Simulation summary

When MnF3 (C2/c) is measured, the density is 3.701 g/cm³ (monoclinic, VF3 type, powder, 291 K, X-ray diffraction).
Task: estimate the HSE result for manganese trifluoride in C2/c.
Answer: calculated least direct gap 3.65 eV and density 3.42 g/cm³

Q: What does r²SCAN give for Tl4WO5 in P21?
A: The density is 7.24 g/cm³ and the energy above competing phases is 33 meV/atom.

Q: What does PBEsol+DMFT at 600 K with a fixed double counting give for AlFe3C in R-3m (double counting: fixed, kelvin: 600)?
A: The magnetic ions' share of the states at the poorer edge of the gap by DMFT, taken as 0 if there is no gap or a wide band sets it is 0.0 %.

Q: What does r²SCAN give for Hf(AsO4)Cl in C2/c?
A: The formation energy is -2.26 eV per atom.

Task: estimate the r²SCAN result for Ni2KAs2 in I4/mmm.
Answer: states at Fermi level 0.525 per eV per atom

Task: estimate the r²SCAN result for ScCrFeSi2 in I-4m2.
Answer: formation energy -0.49 eV per atom

Q: What does r²SCAN give for Al3Fe3YLu2 in R-3m?
A: The net magnetic moment is 0.00 μB per atom.

In experiments on VMoO5 (P4/n), the ordered moment is 0.41 μB (for V, 2 K, neutron powder diffraction).
Q: What does r2SCAN+U give for vanadyl molybdate in P4/n?
A: The largest atomic moment is 0.66 μB, the magnetisation is 0.00 T and the lead of parallel spins over the best other order is -12.9 meV per magnetic atom.

Q: What does r²SCAN give for Al8Fe4Sr in I4/mmm?
A: The volume is 15.3 Å³ per atom.

Experiment gives HfSe2 (P-3m1) a smallest direct gap of 2.02 eV (1T, reflectivity).
Task: estimate the r2SCAN+D4 result for CdI2-type hafnium(IV) selenide.
Answer: calculated least direct gap 1.79 eV

Q: What does r2SCAN+rVV10 give for Zn2Ag2Ca3P4 in P-3m1?
A: The net magnetic moment is 0.00 μB per atom.

Task: estimate the r²SCAN result for BaLi2GeS4 in I-42m.
Answer: formation energy -1.46 eV per atom

Task: estimate the r²SCAN result for Fe2CuNaS4 in Pmn21.
Answer: lead of the best altermagnetic order over the best other 5.2 meV per magnetic atom, mean altermagnetic splitting 0.021 eV and largest altermagnetic splitting 0.17 eV

Task: estimate the r2SCAN+rVV10 result for BeCs2SiO4 in C2.
Answer: net magnetic moment 0.00 μB per atom

Task: estimate the PBEsol+DMFT at 600 K with a fixed double counting result for Ni9Fe3Zr2P7 in P-6 (double counting: fixed, kelvin: 600).
Answer: magnetic ions' share of the states at the poorer edge of the gap by DMFT, taken as 0 if there is no gap or a wide band sets it 0.0 %

Task: estimate the HSE result for ThRa2O4 in P21/c.
Answer: calculated least direct gap 4.24 eV, density 8.50 g/cm³ and energy above competing phases -4 meV/atom

Q: What does r2SCANh give for NiAs-type manganese(II) selenide in P63/mmc?
A: The net magnetic moment is 0.00 μB per atom.

Task: estimate the r²SCAN result for SiOS in R-3.
Answer: density 1.97 g/cm³, energy above competing phases 64 meV/atom and cohesive energy 5.31 eV/atom

Task: estimate the r2SCAN+rVV10 result for MgSiH2F8 in P-1.
Answer: density 2.72 g/cm³, energy above competing phases 31 meV/atom and cohesive energy 4.50 eV/atom

Q: What does r²SCAN give for RuGaO4 in P21/c?
A: The formation energy is -1.47 eV per atom.

In the lab, RbInS2 (C2/c) shows a volume of 29.33 Å³/atom (diffraction).
Task: estimate the r2SCAN+rVV10 result for RbInS2 in I4/mcm.
Answer: volume 26.8 Å³ per atom

Task: estimate the r2SCAN+rVV10 result for CsBiSe2 in R-3m.
Answer: energy given off on taking up O2 3.30 eV per molecule and mass that the first step takes up as O2 2.4 %

Q: What does r²SCAN give for In3Pu in Pm-3m?
A: The calculated band gap is 0.00 eV.

Task: estimate the r2SCAN+rVV10 result for Pt2HgI6 in P21/c (without spin polarization).
Answer: volume 36.9 Å³ per atom

Q: What does r²SCAN give for VNaP2S6 in Fdd2?
A: The volume is 23.8 Å³ per atom.

Q: What does r²SCAN give for Ba3Cd2O3S2 in R3m?
A: The share of O p in the valence edge is 81 %.

Q: What does r²SCAN give for Ruddlesden–Popper TiLaNaO4?
A: The shear modulus is 55 GPa and the Young's modulus is 144 GPa.

Measurements on B3O3F3 (phase not stated) find a formation enthalpy of -2454 kJ/mol, or -2.826 eV/atom (298.15 K, solution calorimetry).
Task: estimate the r2SCAN+D4 result for boron fluoride oxide in P3m1.
Answer: formation energy -2.62 eV per atom

Q: What does r2SCAN+U+rVV10 give for Ni2GeCl6 in Pnnm?
A: The formation energy is -0.89 eV per atom.

Q: What does r2SCAN+U give for FeCsF4 in P4/nmm?
A: The volume is 16.6 Å³ per atom.

Task: estimate the r2SCAN+rVV10 result for Bi2RbIF6 in Cmmm.
Answer: density 6.25 g/cm³, energy above competing phases 13 meV/atom and cohesive energy 3.74 eV/atom

Task: estimate the GGA-PBE result for Y3BiTe3 in R3m.
Answer: net magnetic moment 0.00 μB per atom